We ran r2SCAN+SOC on a zirconium-on-calcium substitution in orthorhombic Ca-Cu-In compound CaCuIn2 in Cmcm, no. 63 (1 in 8) and found that its DOS near EF (about ±0.4 eV) is 0.340 states/eV per atom.

We ran DFT (r2SCAN) on tetragonal Pd-Ni-Cu compound PdNiCu in I4mm, no. 107 and found that its calculated energy band gap is 0.00 eV.

When the trigonal TlGeSbBr6 (11-20) surface in P312, no. 149 (7.1 Å film) is calculated with DFT-PBEsol, the specific surface energy is 0.12 J m⁻².

We ran OFR2 on monoclinic gallium aluminum nitride (Ga2AlN3) in Cc, no. 9 and found that its calculated largest gap near EF is 2.634 eV and its calculated E_LUMO − E_HOMO is 2.634 eV. Experimentally, Ga2AlN3 (alloy, P63mc) has a band gap of 4.09 eV (film, photoluminescence peak).

We ran r2SCAN-L on monoclinic ZrMo3C2N2 in C2/m, no. 12 and found that its DOS near EF (about ±0.4 eV) is 0.310 states/eV per atom.

We ran hybrid DFT (HSE06) on a neutral silver vacancy (site 1 of 2) in triclinic BaAg2GeSSe3 in P1, no. 1 (32-atom cell) and found that its calculated E_LUMO − E_HOMO is 0.000 eV.

We ran PET-OMAD-S (machine-learned potential) on TaMoN2 in P2 and found that its shear modulus (VRH average) is 170.4 GPa, its polycrystalline Young's modulus (Hill) is 436.2 GPa, its isotropic Poisson ratio (VRH) is 0.280, its isotropic aggregate VP is 6.725 km/s, its polycrystalline transverse sound velocity is 3.719 km/s and its ΘD (elastic) is 567.5 K.

We ran DFT (LDA) on tetragonal Mg-Pd compound Mg2Pd in I4/mcm, no. 140 (remark: doubtful: it includes the strain energy of another functional's geometry) and found that its ΔEf is -0.53 eV atom⁻¹.

When the cubic Sc-Nb-Ru-Rh compound ScNbRuRh (110) surface in F-43m, no. 216 (6.7 Å film) is calculated with hybrid DFT (HSE06), the calculated energy band gap is 0.00 eV.

When rhombohedral cadmium titanate is calculated with HSE06+BSE, the ground-state direct-exciton binding energy is 0.425 eV, the excitation energy of the lowest-lying bright excitonic state is 4.276 eV, the reflectance R at λ = 589 nm is 17.06 % and the real part of the complex refractive index at 589 nm is 2.408.

We ran DFT (LDA) on the (110) surface of monoclinic calcium niobium nitride (Ca2NbN3) in C2/c, no. 15 (10.8 Å film) and found that its specific surface energy is 1.53 J m⁻².

When PtTeSe4 in C2/m is calculated with SevenNet-l3i5 (machine-learned potential) (remark: doubtful: it includes the strain energy of another functional's geometry), the ΔEf is -0.15 eV atom⁻¹.

When an atomically thin sheet of monoclinic WMo2Se3Te3 in Cm, no. 8 (2 layers) is calculated with HSE06+D3 (remark: doubtful), the CBM depth below vacuum is 3.35 eV.

We ran MACE-MPA-0 (machine-learned potential) on orthorhombic Cu-Pt-Ni-Al compound CuPt2NiAl4 in Pmmm, no. 47 (remark: doubtful: it relaxed to a cell whose proportions differ from the given one's by over 8%) and found that its volume per atom is 13.6 Å3/atom.

When an atomically thin sheet of rhombohedral manganese platinum sulfide (Mn3PtS8) in R-3m, no. 166 (1 layer) is calculated with r2SCAN+rVV10, the directionally averaged hole effective mass (harmonic mean) is 0.745 m_e and the maximum spin magnetic moment on a single atom is 3.126 μ_B.

We ran HISS on the (10-10) surface of NiCu5 in P-3m1 (6.5 Å film) and found that its DOS near EF (about ±0.2 eV) is 0.231 states/eV per atom, its spin polarization around the Fermi energy is -9.30 % and its maximum spin magnetic moment on a single atom is 0.952 μ_B.